Simulation summary

DFT (PBEsol) run on Mg5 Se2 Te3 (space group #119) (remark: without LO-TO splitting) finished: ω_max(Γ) = 298 cm⁻¹
DFT (PBE) run on SrGaGeH (space group P3m1), +2% biaxial strain in the (10-10) plane, other dimensions held (remark: without LO-TO splitting) finished: ω_max(Γ) = 1064 cm⁻¹
PET-MAD-S 1.6 (machine-learned potential) run on rocksalt TaC (space group #225) (remark: without LO-TO splitting) finished: ω_max(Γ) = 513 cm⁻¹
DFT (PBEsol) run on Ca2 F6 Sr1 (space group #164), -3.6% (0001) biaxial strain, out-of-plane dimension fixed (remark: without LO-TO splitting) finished: ω_max(Γ) = 418 cm⁻¹
PET-OMat-S (machine-learned potential) run on Ga3 In4 Sb7 (space group #160) (remark: without LO-TO splitting) finished: ω_max(Γ) = 200 cm⁻¹
DFT (LDA) run on As1 Ga1 In1 P1 (space group #115), (001) biaxial strain, ε = +0.75% (remark: without LO-TO splitting) finished: ω_max(Γ) = 344 cm⁻¹
PET-OMAD-S (machine-learned potential) run on Nb1 Sb1 Se4 (space group #65) (remark: without LO-TO splitting) finished: ω_max(Γ) = 225 cm⁻¹
MACE-MPA-0 (machine-learned potential) run on Ag5CuIn2 (space group Pmm2) (remark: without LO-TO splitting) finished: ω_max(Γ) = 151 cm⁻¹
DFT (PBEsol) run on Co2 P1 (space group #225), (001) biaxial strain, ε = +1.5% (remark: without LO-TO splitting) finished: ω_max(Γ) = 402 cm⁻¹
PET-OMAD-S (machine-learned potential) run on Ni3 Sb1 (space group #194), +1.5% (0001) biaxial strain, out-of-plane dimension fixed (remark: without LO-TO splitting) finished: ω_max(Γ) = 255 cm⁻¹
DFT (PBE) run on In1 N2 Sc1 (space group #123) (remark: without LO-TO splitting) finished: ω_max(Γ) = 492 cm⁻¹
DFT (PBEsol) run on α-Zr2N2S (remark: without LO-TO splitting) finished: ω_max(Γ) = 593 cm⁻¹
PET-OMAD-S (machine-learned potential) run on Al1 Li1 S2 (space group #47) (remark: without LO-TO splitting) finished: ω_max(Γ) = 506 cm⁻¹
GFN1-xTB (tight binding) run on SnSi5 (space group P3m1), -2.4% biaxial strain in the (0001) plane (remark: without LO-TO splitting) finished: ω_max(Γ) = 475 cm⁻¹
PET-OMat-S (machine-learned potential) run on Cu1 Fe1 Li2 O4 (space group #119) (remark: without LO-TO splitting) finished: ω_max(Γ) = 541 cm⁻¹
DFT (PBEsol) run on rock-salt InAs (space group Fm-3m), +1.6% biaxial strain in the (111) plane (remark: without LO-TO splitting) finished: ω_max(Γ) = 118 cm⁻¹ [expt.: unstrained InAs (zinc blende, F-43m): highest zone-centre phonon 218.7 cm⁻¹ (300 K, micro-Raman backscattering)]
PET-OMat-S (machine-learned potential) run on La1 Sb4 Sc1 (space group #38) (remark: without LO-TO splitting) finished: ω_max(Γ) = 164 cm⁻¹
MACE-MPA-0 (machine-learned potential) run on TaSbSe5 (space group I4mm) (remark: without LO-TO splitting) finished: ω_max(Γ) = 253 cm⁻¹
SevenNet-0 (machine-learned potential) run on Al1 Co1 Nb1 Ru1 (space group #99), (001) biaxial strain, ε = -0.8% (remark: doubtful: it relaxed to a cell whose proportions differ from the given one's by over 8%; without LO-TO splitting) finished: ω_max(Γ) = 315 cm⁻¹
MACE-MPA-0+D3(BJ) (machine-learned potential) run on LiSbSe2, sheet, +1% biaxial strain in its plane (remark: without LO-TO splitting) finished: ω_max(Γ) = 255 cm⁻¹
DFT (PBEsol) run on rocksalt InN (space group #225) (remark: without LO-TO splitting) finished: ω_max(Γ) = 278 cm⁻¹ [expt.: InN (F-43m): highest zone-centre phonon 457 cm⁻¹ (film, Raman scattering)]
PET-OMat-S (machine-learned potential) run on hcp Ag, -3% (0001) biaxial strain, out-of-plane dimension fixed (remark: without LO-TO splitting) finished: ω_max(Γ) = 176 cm⁻¹
DFT (PBE) run on C1 Ge3 Si2 (space group #119) (remark: without LO-TO splitting) finished: ω_max(Γ) = 532 cm⁻¹
PET-MAD-S 1.6 (machine-learned potential) run on InGaAlSb3 (space group Cm) (remark: without LO-TO splitting) finished: ω_max(Γ) = 307 cm⁻¹
r2SCAN+rVV10 run on Mo1 S4 Sn1 (space group #187) (remark: without LO-TO splitting) finished: ω_max(Γ) = 433 cm⁻¹
DFT (r2SCAN) run on Al3 Ga1 N4 (space group #115), (110) biaxial strain, ε = -2.4% (remark: without LO-TO splitting) finished: ω_max(Γ) = 852 cm⁻¹
SevenNet-l3i5 (machine-learned potential) run on KNaTa2S6 (space group P4/mmm) (remark: without LO-TO splitting) finished: ω_max(Γ) = 416 cm⁻¹
PET-OMat-S (machine-learned potential) run on Na2TaNbO6 (space group R3), -1.5% biaxial strain in the (0001) plane (remark: without LO-TO splitting) finished: ω_max(Γ) = 775 cm⁻¹
MACE-MPA-0 (machine-learned potential) run on C2 Si1 Ta1 (space group #156) (remark: without LO-TO splitting) finished: ω_max(Γ) = 712 cm⁻¹
MACE-MPA-0 (machine-learned potential) run on Pb2 S1 Se1 (space group #11) (remark: without LO-TO splitting) finished: ω_max(Γ) = 217 cm⁻¹
CHGNet 0.3.0 (machine-learned potential) run on Mo1 Re1 S4, two-dimensional crystal, biaxial strain ε∥ = +0.8% (remark: without LO-TO splitting) finished: ω_max(Γ) = 435 cm⁻¹
SevenNet-0 (machine-learned potential) run on B20 CoSi (space group #198) (remark: without LO-TO splitting) finished: ω_max(Γ) = 420 cm⁻¹ [expt.: highest zone-centre phonon 423.4 cm⁻¹ (B20 cubic, single crystal, 40 K, inelastic neutron scattering)]